Simulation summary

Mg3BN3 (#194), +1.5% uniaxial strain along [1-100]
functional: DFT-r2SCAN
remark: without LO-TO splitting
highest phonon wavenumber at q = 0 (without LO–TO splitting): 1846 cm^-1

hexagonal delafossite YCuO2, +0.8% uniaxial strain along [0001]
functional: DFT-PBEsol
strain energy per atom: 0.652 meV per atom
uniaxial stress σ (positive in tension): 1.744 GPa

PdPtF6 (#148), +1% uniaxial strain along [0001]
functional: MACE-MPA-0 (machine-learned potential)
volume per atom: 14.6 Å³/atom
lab value: unstrained PdPtF6 (R-3): volume 13.11 Å³/atom (diffraction)

F (#166), at 3 GPa
functional: r2SCAN+D3(BJ)
remark: doubtful
volume per atom: 11.7 Å³/atom

NaInO2 (#122)
functional: DFT-PBEsol
remark: doubtful: it relaxed to a cell whose proportions differ from the given one's by over 8%
volume per atom: 15.7 Å³/atom

Sc6CuAuIn4 (#139)
functional: DFT (LDA)
DOS near EF (about ±0.4 eV): 0.870 states/eV per atom

ZrFeRhGa (#216), +1.5% biaxial strain in the (001) plane
functional: DFT-r2SCAN
volume per atom: 14.8 Å³/atom

TaRu3Ga2 (#123)
functional: DFT (LDA)
volume per atom: 13.9 Å³/atom